| Compound | Symmetry | lab value | Functional | Remark | Mean atomic volume [Å^3/atom] |
|---|---|---|---|---|---|
| NbRh | P4/mmm | volume = 15.38 Å³/atom (diffraction) | PET-OMat-S (machine-learned potential) | - | 16 |
| In2O3 | C2/m | In2O3 (R-3c): volume = 12.61 Å³/atom (diffraction) | MACE-MPA-0 (machine-learned potential) | - | 14 |
| B2 CsCl | - | volume = 34.84 Å³/atom (diffraction) | PBEsol | - | 34 |
| CoAg | R-3m | - | PBEsol | - | 14 |
| SnGe2Te3 | Cm | - | PET-OMat-S (machine-learned potential) | - | 30 |
| LiAsSe2 | Cc | volume = 21.74 Å³/atom (100 K, diffraction) | PET-OMat-S (machine-learned potential) | - | 23 |
| GaAl3As3Sb | Cm | - | LDA | - | 24 |
| SnSi2O6 | C222 | - | rigid-ion Morse (force field) | - | 17 |
| Mg3SeTe2 | C2/m | - | r²SCAN | - | 24 |
| diamond-cubic Ge | Fd-3m | volume = 22.64 Å³/atom (298 K, diffraction) | PBE | - | 24 |
| LuThAl6 | P-6m2 | - | MACE-MPA-0 (machine-learned potential) | - | 20 |
| In3Ga3AsP5 | Cm | - | GFN1-xTB (tight binding) | - | 24 |
| beta-GaAlO3 | C2/m | - | PBE | - | 10 |
| In2S3 | Cm | In2S3 (R-3c): volume = 21.83 Å³/atom (diffraction) | r2SCAN+SOC | - | 27 |
| CaCdF4 | P4/mmm | - | PBE | - | 14 |
| MoO3 | P6/mmm | MoO3 (Pnma): volume = 12.69 Å³/atom (diffraction) | r²SCAN | - | 15 |
| Fe | Fm-3m | volume = 11.58 Å³/atom (diffraction) | PBEsol | doubtful | 10 |
| Zn4ZrSnSiGeN8 | P1 | - | r²SCAN | - | 12 |
| Nb2S5 | Pmmn | - | LDA | - | 24 |
| Cs2TiF6 | P-3m1 | volume = 18.59 Å³/atom (295 K, diffraction) | SevenNet-0 (machine-learned potential) | - | 20 |
| InGaAl2O6 | Cm | - | MACE-MPA-0+D3(BJ) (machine-learned potential) | - | 11 |
| PbGeCSi | P3m1 | - | MACE-MPA-0 (machine-learned potential) | - | 20 |
| ilmenite-type MgGeO3 | R-3 | volume = 9.67 Å³/atom (diffraction) | PET-MAD-S 1.6 (machine-learned potential) | - | 10 |
| orthorhombic ZnSiN2 | Pna21 | - | LDA | - | 10 |
| MgHgSe2 | R3m | - | PBE | - | 29 |
| WMoSeTe3 | P3m1 | - | r2SCAN+rVV10 | - | 24 |
| PtNiGeSi | Pmn2_1 | - | MACE-MPA-0 (machine-learned potential) | - | 15 |
| chalcopyrite CuGaS2 | - | volume = 18.75 Å³/atom (diffraction) | r²SCAN | - | 19 |
| Na3LiO2 | Pn-3m | - | MACE-MPA-0 (machine-learned potential) | - | 13 |
| In3AlN4 | Pm | - | PBE | - | 15 |
| MgCuAs | P4/nmm | volume = 16.31 Å³/atom (diffraction) | PBEsol | - | 16 |
| Ag2GaAlO4 | P-3m1 | - | SevenNet-l3i5 (machine-learned potential) | - | 12 |